Calculations on a neutral F interstitial in FrRuF6 (space group R-3m) (24-atom cell) with PBEsol (remark: doubtful: the moment doesn't fit the electron count, so bands are partly filled on this k-mesh) yield a total spin magnetic moment of the cell of 9.067 μB and a largest atomic spin magnetic moment of 1.643 μB.
Calculations on the neutral point defect v_{Rh} (site 3 of 3) in La2Rh4AlGe3 (space group P-4m2) (30-atom simulation cell, with respect to the elemental phases) with PBEsol yield a defect formation enthalpy ΔH_f of 1.65 eV.
With r2SCAN, we obtain for a (110) slab of RhPtGe (space group F-43m) (slab thickness = 4.1 Å) an electronic density of states near the Fermi level (within about 0.2 eV) of 0.983 states/eV per atom.
Experiment gives Cr (Im-3m) a volume of 11.99 Å³/atom (diffraction). Calculations on Cr (space group Pm-3n) with PBEsol yield an atomic volume of 11.3 Å3/atom.
Calculations on a (11-20) slab of InAu2Sb (space group R-3m) (slab thickness = 10.4 Å) with HSE12s (remark: doubtful: it includes the strain energy of another functional's geometry) yield a surface energy per unit area of 0.57 J/m^2.
Calculations on W substituting for Nb in Nb3Rh (space group Pm-3n) (4.17% W) with r2SCAN yield an electronic density of states near the Fermi level (within about 0.4 eV) of 0.848 states/eV per atom.
Calculations on CaY2Cu (space group P4/mmm) with PET-OMAD-S (machine-learned potential) (remark: without LO-TO splitting) yield a highest-frequency Γ mode without LO–TO splitting of 149 1/cm.
With r2SCAN+rVV10, we obtain for V substituting for Cr in ScCrO4 (space group I41/amd) (1 in 6) an electronic density of states near the Fermi level (within about 0.4 eV) of 0.263 states/eV per atom, a degree of spin polarisation around E_F of 99.64 %, a total spin magnetic moment of the cell of 5 μB and a largest atomic spin magnetic moment of 0.868 μB.
With SOGGA11, we obtain for Ni2Cu4SnSb7 (space group Pm) (remark: doubtful: it includes the strain energy of another functional's geometry) a ΔE_f of -0.05 eV per atom.
With HSE06, we obtain for a (100) slab of HfMoN2 (space group Pnma) (slab thickness = 5.4 Å) a calculated band gap of 0.00 eV.
Calculations on a neutral Ni-on-Ru antisite (next to 9 Al, 1 Ni and 4 Ru) in Ru2NiAgAl6 (space group Amm2) (30-atom cell, from the pure elements) with PBEsol yield a defect formation enthalpy ΔH_f of 0.99 eV.
Calculations on a (11-20) slab of ScTe (space group P63/mmc) (slab thickness = 10.2 Å) with LDA yield a work function of 3.65 eV.